DFT results

Formula  Space group  System  Functional  Enthalpy of formation [eV/atom]  lab value
CsCu4Au6  P4/mmm  -  PBE  -0.06  -
HfMo2  Fd-3m  -  PBE  -0.16  formation enthalpy -19.2 kJ/mol (powder, high-temperature direct synthesis calorimetry)
monoclinic Cu2ZrGeS4  #12  -  r2SCAN  -0.81  -
rock-salt cadmium(II) selenide  -  -  r2SCAN  -0.66  CdSe (P63mc): formation enthalpy -32.6 kcal/mol, or -0.707 eV/atom (300 K)
monoclinic Nb4WTe2S2  #8  -  r²SCAN+rVV10  -0.56  -
rhombohedral TlSc2InS4  #166  -  r²SCAN+rVV10  -1.54  -
orthorhombic CaZnO2  #62  -  r2SCAN  -2.39  -
tetragonal Th2Pt2In  #127  -  PBE  -1.10  -
hexagonal CsPt2Ag3  #191  -  PBE  0.14  -
rock-salt strontium monoxide  -  -  r²SCAN+rVV10  -3.04  formation enthalpy -592 kJ/mol (298 K, Kubaschewski thermochemical tables)
tetragonal HeLa2B12  #139  without spin polarization  r2SCAN  -0.43  -
Pt6In2Ga2B  R-3m  -  r2SCAN  -0.47  -